First-principles data

| formula | symmetry | experimental value | method | remark | result |
|---|---|---|---|---|---|
| La₂Ce₃P₄Te | R3̄m | - | r2SCAN meta-GGA | - | largest atomic moment 0.94 μB; magnetisation 0.00 T; size of the spin polarisation at Fermi level 0.0 % |
| Lu₂MnFeO₆ | P2₁/c | - | r2SCAN+U | the magnetic order is undecided | largest atomic moment 3.89 μB; magnetisation 0.00 T; lead of parallel spins over the best other order -82 meV per magnetic atom |
| Eu₂SiO₄ (europium orthosilicate) | Cmcm | Eu2SiO4 (P21/c): ordered moment = 6.36 μB (for Eu, saturation magnetization per Eu ion); Eu2SiO4 (orthorhombic, Pnma): saturation moment per atom = 1.71 μB (powder, 0 K) | r2SCAN meta-GGA | - | largest atomic moment 6.76 μB; magnetisation 1.57 T; size of the spin polarisation at Fermi level 100 %; lead of parallel spins over the best other order 7 meV per magnetic atom |
| Cs₂Fe₂TiO₅ | P4̄2₁m | - | r2SCAN+U | - | largest atomic moment 3.22 μB; magnetisation 0.00 T; lead of parallel spins over the best other order -44 meV per magnetic atom |
| Fe₂Se₃ (iron(III) selenide) | C2/m | - | r2SCAN meta-GGA | - | largest atomic moment 3.11 μB; magnetisation 0.00 T; lead of parallel spins over the best other order -369.3 meV per magnetic atom |
| CsNbI3 | P-6m2 | - | r2SCAN+rVV10 | - | largest atomic moment 1.74 μB; magnetisation 0.00 T; lead of parallel spins over the best other order -229 meV per magnetic atom |
| Co2SiO4 | I-42d | Co2SiO4 (olivine, Pnma): ordered moment = 3.86 μB (single crystal, for Co, 2.5 K, Co1 site (0,0,0), total moment, single-crystal neutron diffraction) | r2SCAN meta-GGA | - | largest atomic moment 2.44 μB; magnetisation 0.00 T; lead of parallel spins over the best other order -17.5 meV per magnetic atom |
| Li₃Co₅O₁₀ | C2/c | - | r2SCAN+U | - | largest atomic moment 1.03 μB; magnetisation 0.00 T; lead of parallel spins over the best other order -14 meV per magnetic atom |